Simulation summary

With r²SCAN, we obtain for Sr2PdO3 (Immm) an electron effective mass for density of states calculations of 2.06 m0, a lightest principal electron mass of 0.18 m0, a maximum directional electron effective mass of 13.09 m0, a CB to CB+1 separation ΔE at the CBM k-point of 2.94 eV, a density of states effective mass of holes m$_{dh}$ of 6.44 m0 and a lowest hole effective mass in any crystal direction of 0.65 m0.

With r²SCAN, we obtain for KTlO (C2/m, monoclinic) an electron effective mass for density of states calculations of 0.66 m0, a lightest principal electron mass of 0.35 m0, a maximum directional electron effective mass of 0.51 m0, a CB to CB+1 separation ΔE at the CBM k-point of 2.02 eV, a density of states effective mass of holes m$_{dh}$ of 2.77 m0 and a lowest hole effective mass in any crystal direction of 1.05 m0.

Calculations on CdZn$_2$TeO$_6$ (R3, rhombohedral) with r²SCAN yield an electron effective mass for density of states calculations of 0.24 m0, a lightest principal electron mass of 0.24 m0, a maximum directional electron effective mass of 0.24 m0, a CB to CB+1 separation ΔE at the CBM k-point of 3.75 eV, a density of states effective mass of holes m$_{dh}$ of 5.48 m0 and a lowest hole effective mass in any crystal direction of 2.48 m0.

With r²SCAN, we obtain for TlPb2Nb3O10 (Pmc21) an electron effective mass for density of states calculations of 1.59 m0, a lightest principal electron mass of 0.43 m0, a CB to CB+1 separation ΔE at the CBM k-point of 0.01 eV, a density of states effective mass of holes m$_{dh}$ of 1.61 m0, a lowest hole effective mass in any crystal direction of 0.54 m0 and a maximum eigenvalue of the hole effective-mass tensor of 10.41 m0.

With r²SCAN, we obtain for cadmium orthoborate (C2/m, monoclinic) an electron effective mass for density of states calculations of 0.41 m0, a lightest principal electron mass of 0.39 m0, a maximum directional electron effective mass of 0.46 m0, a CB to CB+1 separation ΔE at the CBM k-point of 3.56 eV, a density of states effective mass of holes m$_{dh}$ of 2.71 m0 and a lowest hole effective mass in any crystal direction of 1.06 m0.

Calculations on NbS$_2$Br$_2$ (C2/m, monoclinic) with r2SCAN+rVV10 yield an electron effective mass for density of states calculations of 1.34 m0, a lightest principal electron mass of 0.79 m0, a maximum directional electron effective mass of 2.78 m0, a CB to CB+1 separation ΔE at the CBM k-point of 0.65 eV, a density of states effective mass of holes m$_{dh}$ of 4.84 m0 and a lowest hole effective mass in any crystal direction of 1.35 m0.

Calculations on Ag$_2$ZrTeO$_6$ (R$\bar{3}$, rhombohedral) with r²SCAN yield an electron effective mass for density of states calculations of 0.36 m0, a lightest principal electron mass of 0.36 m0, a maximum directional electron effective mass of 0.38 m0, a CB to CB+1 separation ΔE at the CBM k-point of 2.06 eV, a density of states effective mass of holes m$_{dh}$ of 8.01 m0 and a lowest hole effective mass in any crystal direction of 2.26 m0.

Calculations on Li4CuCl5 (Cmmm) with r2SCAN+rVV10 yield an electron effective mass for density of states calculations of 0.54 m0, a lightest principal electron mass of 0.40 m0, a maximum directional electron effective mass of 1.09 m0, a CB to CB+1 separation ΔE at the CBM k-point of 1.27 eV, a density of states effective mass of holes m$_{dh}$ of 2.56 m0 and a lowest hole effective mass in any crystal direction of 0.67 m0.

With r2SCAN+rVV10, we obtain for Sr2GaNbO6 (R-3m) an electron effective mass for density of states calculations of 0.86 m0, a lightest principal electron mass of 0.76 m0, a maximum directional electron effective mass of 1.55 m0, a CB to CB+1 separation ΔE at the CBM k-point of 0.19 eV, a density of states effective mass of holes m$_{dh}$ of 3.07 m0 and a lowest hole effective mass in any crystal direction of 1.49 m0.

Calculations on Bi6O4S5 (I4/mmm) with r2SCAN+rVV10 yield an electron effective mass for density of states calculations of 1.19 m0, a lightest principal electron mass of 0.17 m0, a CB to CB+1 separation ΔE at the CBM k-point of 0.16 eV, a density of states effective mass of holes m$_{dh}$ of 5.24 m0, a lowest hole effective mass in any crystal direction of 0.60 m0 and an energy separation between the highest and second-highest valence bands at the VBM k-point of 0.05 eV.

With r²SCAN, we obtain for Ag$_2$SrSiSe$_4$ (I222, orthorhombic) an electron effective mass for density of states calculations of 0.237 m0, a lightest principal electron mass of 0.156 m0, a maximum directional electron effective mass of 0.386 m0, a CB to CB+1 separation ΔE at the CBM k-point of 1.66 eV, a density of states effective mass of holes m$_{dh}$ of 0.38 m0 and a lowest hole effective mass in any crystal direction of 0.281 m0.

With r2SCAN+D4, we obtain for Cu2WS4 (P-42m) an electron effective mass for density of states calculations of 1.78 m0, a minimum CB to CB+1 separation ΔE$_{min}$ around the CBM of 0.47 eV, a lightest principal electron mass of 0.81 m0, a maximum directional electron effective mass of 1.36 m0, a CB to CB+1 separation ΔE at the CBM k-point of 0.69 eV and a density of states effective mass of holes m$_{dh}$ of 2.39 m0.

Calculations on LiAu$_3$S$_2$ (Cccm, orthorhombic) with r2SCAN+rVV10 yield an electron effective mass for density of states calculations of 0.55 m0, a lightest principal electron mass of 0.23 m0, a maximum directional electron effective mass of 0.44 m0, a CB to CB+1 separation ΔE at the CBM k-point of 0.90 eV, a density of states effective mass of holes m$_{dh}$ of 0.73 m0 and a lowest hole effective mass in any crystal direction of 0.23 m0.

Calculations on CaMg2Bi2 (P-3m1) with r2SCAN+rVV10 yield an electron effective mass for density of states calculations of 1.09 m0, a lightest principal electron mass of 0.23 m0, a maximum directional electron effective mass of 1.32 m0, a CB to CB+1 separation ΔE at the CBM k-point of 1.57 eV, a density of states effective mass of holes m$_{dh}$ of 0.41 m0 and a lowest hole effective mass in any crystal direction of 0.13 m0. In the lab, it shows a hole mass of 0.46 m_e (single crystal, density-of-states mass from room-temperature Seebeck and Hall data).

Calculations on silver tetrachloroaurate (C2/c, monoclinic) with r²SCAN yield an electron effective mass for density of states calculations of 2.02 m0, a lightest principal electron mass of 0.96 m0, a maximum directional electron effective mass of 10.22 m0, a CB to CB+1 separation ΔE at the CBM k-point of 0.18 eV, a density of states effective mass of holes m$_{dh}$ of 6.08 m0 and a lowest hole effective mass in any crystal direction of 2.29 m0.

With r²SCAN, we obtain for Al$_4$As$_2$O$_9$ (P$\bar{3}$c1, trigonal) an electron effective mass for density of states calculations of 5.92 m0, a lightest principal electron mass of 1.84 m0, a CB to CB+1 separation ΔE at the CBM k-point of 0.01 eV, a density of states effective mass of holes m$_{dh}$ of 1.92 m0, a lowest hole effective mass in any crystal direction of 1.45 m0 and a maximum eigenvalue of the hole effective-mass tensor of 2.42 m0.

With r2SCAN+D4, we obtain for grumiplucite (Bi$_2$HgS$_4$) (C2/m, monoclinic) an electron effective mass for density of states calculations of 0.31 m0, a minimum CB to CB+1 separation ΔE$_{min}$ around the CBM of 0.50 eV, a lightest principal electron mass of 0.24 m0, a maximum directional electron effective mass of 0.54 m0, a CB to CB+1 separation ΔE at the CBM k-point of 0.58 eV and a density of states effective mass of holes m$_{dh}$ of 0.78 m0.

Calculations on Tl$_2$Si$_4$O$_9$ (P6$_3$/m, hexagonal) with r²SCAN yield an electron effective mass for density of states calculations of 1.25 m0, a lightest principal electron mass of 0.33 m0, a maximum directional electron effective mass of 2.18 m0, a CB to CB+1 separation ΔE at the CBM k-point of 0.98 eV, a density of states effective mass of holes m$_{dh}$ of 2.82 m0 and a lowest hole effective mass in any crystal direction of 1.25 m0.

With r²SCAN, we obtain for Li$_2$Cd$_2$AlP$_3$ (Imm2, orthorhombic) an electron effective mass for density of states calculations of 0.47 m0, a lightest principal electron mass of 0.24 m0, a maximum directional electron effective mass of 0.62 m0, a CB to CB+1 separation ΔE at the CBM k-point of 1.03 eV, a density of states effective mass of holes m$_{dh}$ of 0.63 m0 and a lowest hole effective mass in any crystal direction of 0.18 m0.

With r2SCAN+rVV10, we obtain for KCuAl$_2$SeS$_3$ (Ama2, orthorhombic) an electron effective mass for density of states calculations of 0.31 m0, a lightest principal electron mass of 0.28 m0, a maximum directional electron effective mass of 0.36 m0, a CB to CB+1 separation ΔE at the CBM k-point of 0.40 eV, a density of states effective mass of holes m$_{dh}$ of 2.50 m0 and a lowest hole effective mass in any crystal direction of 0.32 m0.

Calculations on YOBr (P4/nmm) with r2SCAN+rVV10 yield an electron effective mass for density of states calculations of 0.71 m0, a lightest principal electron mass of 0.54 m0, a maximum directional electron effective mass of 1.27 m0, a CB to CB+1 separation ΔE at the CBM k-point of 0.37 eV, a density of states effective mass of holes m$_{dh}$ of 1.77 m0 and a lowest hole effective mass in any crystal direction of 1.09 m0.

Calculations on SnP$_2$S$_6$ (R3, rhombohedral) with r²SCAN yield an electron effective mass for density of states calculations of 0.56 m0, a lightest principal electron mass of 0.48 m0, a maximum directional electron effective mass of 0.96 m0, a CB to CB+1 separation ΔE at the CBM k-point of 2.37 eV, a density of states effective mass of holes m$_{dh}$ of 5.02 m0 and a lowest hole effective mass in any crystal direction of 0.89 m0.

With r2SCAN+rVV10, we obtain for PtRhSeBr$_5$ (P$\bar{1}$, triclinic) an electron effective mass for density of states calculations of 3.11 m0, a lightest principal electron mass of 0.64 m0, a maximum directional electron effective mass of 19.56 m0, a CB to CB+1 separation ΔE at the CBM k-point of 0.38 eV, a density of states effective mass of holes m$_{dh}$ of 3.01 m0 and a lowest hole effective mass in any crystal direction of 1.65 m0.

Calculations on calcite-type indium borate (R$\bar{3}$c, rhombohedral) with r²SCAN yield an electron effective mass for density of states calculations of 0.46 m0, a lightest principal electron mass of 0.40 m0, a maximum directional electron effective mass of 0.64 m0, a CB to CB+1 separation ΔE at the CBM k-point of 3.56 eV, a density of states effective mass of holes m$_{dh}$ of 6.50 m0 and a lowest hole effective mass in any crystal direction of 1.38 m0.